Calculated properties

r²SCAN run on Mg5SSe4 (space group Immm) finished: bulk modulus = 69 GPa
r²SCAN run on Ni2Au3CuSn6 (space group P-31m), (0001) biaxial strain, ε_∥ = +1%, ε_⊥ = 0 finished: energy relative to the unstrained cell = 2.536 meV/atom, mean in-plane stress, positive in tension = 2.124 GPa
HSE run on MnNi5Ga6 (space group Immm), biaxial ε_∥ = +2%, (001) plane (remark: not the ground state; doubtful: it relaxed to a cell whose proportions differ from the given one's by over 8%) finished: magnetic moment = 0.37 μB per atom
vdW-DF2 run on Rb2MnI6 (space group Fm-3m) finished: magnetic moment = 0.35 μB per atom
MS-PBEl run on NbTi2SSe5 (space group P3m1), biaxial ε_∥ = +1%, (0001) plane finished: density of states within about 0.2 eV of the Fermi level = 0.399 states/eV per atom
DFT-LDA run on Ni2Co5Cu (space group Cmmm) (remark: without LO-TO splitting) finished: highest zone-center phonon = 316 cm⁻¹
r²SCAN run on Pb4CdSe2Te3 (space group R3m), lattice fixed to that of Hg4CdSe2Te3 finished: mean distance to the nearest neighbour = 2.856 Å, mean distance from the Pb site to its 4 nearest neighbours = 2.960 Å
rigid-ion Morse (force field) run on tristrontium aluminate (space group I4/mmm) finished: lowest optical phonon at the zone centre (negative if imaginary) = 80.98 cm⁻¹
mBJ run on SrNbNO2 (space group Ima2), at p = 15 GPa finished: computed band gap = 1.86 eV; vs observed: SrNbNO2 (alloy, I4/mcm) at ambient pressure: band gap = 1.9 eV (optical absorption edge)
PET-OMat-S (machine-learned potential) run on Sc2Ru3Co (space group R-3m), under uniaxial strain of +2% in the [0001] direction, other dimensions fixed finished: energy relative to the unstrained cell = 5.374 meV/atom, uniaxial stress, positive in tension = 5.348 GPa
PET-MAD-S 1.6 (machine-learned potential) run on Zr6ZnBi2 (space group P-62m) finished: shear modulus (Hill average) = 46.74 GPa, Young's modulus (Hill average) = 121.1 GPa, elastic constant C11 = 164.9 GPa, elastic constant C12 = 73.00 GPa, elastic constant C13 = 72.03 GPa, elastic constant C33 = 129.4 GPa
r²SCAN run on TiNbAl6 (space group Cmme), at p = 8 GPa finished: lattice constant a = 5.310 Å, lattice constant b = 8.406 Å, lattice constant c = 10.62 Å, density = 4.241 g/cm³, mean distance to the nearest neighbour = 2.643 Å, shortest distance from Al to its first shell of neighbours = 2.628 Å
DFT-LDA run on Al2B4As3PSb2 (space group Cm), uniaxially strained by +3% along [010] finished: computed band gap = 0.38 eV
r²SCAN run on LaPtSnSi (space group Cmcm), on the lattice of LaPtGeSi finished: mean distance to the nearest neighbour = 2.625 Å, mean distance from the Sn site to its 3 nearest neighbours = 2.614 Å
MN15 run on AgAuZnSiSe4 (space group I-4) finished: computed band gap = 2.39 eV
GGA-PBEsol run on V5Co6Si (space group Cmmm) finished: formation energy = -0.22 eV per atom